DFT results

Within PBEsol+D3, AlSb in F-43m is found to have a cell volume per atom of 29 Å3/atom. In experiments on AlSb (F-43m), the volume is 28.86 Å³/atom (diffraction).
NbTaAl6 in C2/m was studied in PET-OMAD-S (machine-learned potential), where its cell volume per atom equals 16 Å3/atom.
TiPtGe in P6_3mc was studied in PET-OMAD-S (machine-learned potential), where its cell volume per atom equals 16 Å3/atom.
Within DFT (PBEsol), Zn2Hg2SeTe3 in P3m1 (remark: without LO-TO splitting) is found to have a highest-frequency Γ mode without LO–TO splitting of 187 1/cm.
TaWV2S8 in Pmm2 was studied in r2SCAN+D3(BJ), where its formation energy equals -1.1 eV per atom.
Cu2TeI6 in R-3 was studied in rVV10 (remark: doubtful), where its directionally averaged hole effective mass (harmonic mean) equals 0.483 m0.
Within RS-DDH, Ba2CdB2O6 in C2/m (+2% uniaxial strain along [010]) is found to have a theoretical VBM–CBM gap of 6.2 eV.
CsYCdCl6 in P312 was studied in DFT-LDA, where its bulk modulus B equals 14 GPa.